DFT results

LDA run on cubic tripotassium antimonide finished: average volume per atom = 34.3 Å^3/atom [experimental value: volume 38.29 Å³/atom (diffraction)]
PBEsol run on Ni1 Si2 Ti1 (#31), (100) face, 3.8 Å thick film finished: work function = 4.59 eV
MACE-MPA-0+D3(BJ) (machine-learned potential) run on ZrSnS4 (P2/m) finished: VRH shear modulus G = 24.42 GPa, modulus of elasticity (Hill average) = 62.47 GPa, Poisson's ratio (Voigt–Reuss–Hill average) = 0.279
r²SCAN+rVV10 run on tungsten(IV) telluride (#31) finished: density of states N(E) averaged over approximately EF ± 0.4 eV = 0.250 states/eV per atom
PBE run on ordered Ta₀.₅Nb₀.₅Al₃ (#123) finished: density of states N(E) averaged over approximately EF ± 0.4 eV = 0.172 states/eV per atom
r2SCAN run on Hf1 O4 W1 (#65) finished: density of states N(E) averaged over approximately EF ± 0.2 eV = 0.744 states/eV per atom
r2SCAN run on ordered Sc₀.₇₅In₀.₂₅N (#221) finished: elastic Debye temperature θD = 748.6 K
PBEsol run on potassium lutetium sulfide (#166), (112̄0) face, 8.0 Å thick film finished: IP = 4.62 eV
PET-OMat-S (machine-learned potential) run on tetragonal scheelite KO₄I, (001) face, 13.0 Å thick film finished: surface formation energy = 0.14 J m-2
PET-OMAD-S (machine-learned potential) run on Hf2 S6 Ti1 (#12) (remark: doubtful: it includes the strain energy of another functional's geometry) finished: E_f = -1.51 eV/atom
HSE06 run on FeSi-type ruthenium monosilicide, (001) face, 7.0 Å thick film finished: work function = 4.78 eV
PET-OMat-S (machine-learned potential) run on ordered GaP₀.₄As₀.₆ (#8), point defect Al(Ga) (site 1 of 5), substitution level 1/15 finished: ΔE_sub = -0.38 eV
r2SCAN run on C3 Hf4 N1 (#221), point defect Ti(Hf) (next to 6 C), substitution level 1/16 finished: a = 4.587 Å, doped-site bond distance d_avg, averaged over the 6 nearest neighbours = 2.260 Å, ΔV_atom/V_atom = -1.073 %
PBE+D3(BJ) run on Ta1 Te4 W1 (#8), sheet, thickness of 2 layers finished: cleavage energy Ecl = 0.67 J m-2
PBE run on Ga3AlAs4 (P3m1), neutral Al-on-As antisite (site 4 of 4), 32-atom cell finished: average displacement of first-nearest-neighbor atoms away from the defect site = 0.035 Å, largest atomic shift in the host crystal = 0.069 Å
PBE run on Sr2MgH6, (10-10) film, about 9 Å thick (on the ordered crystal's own axes), with I for the outermost H finished: computed band-gap energy = 2.05 eV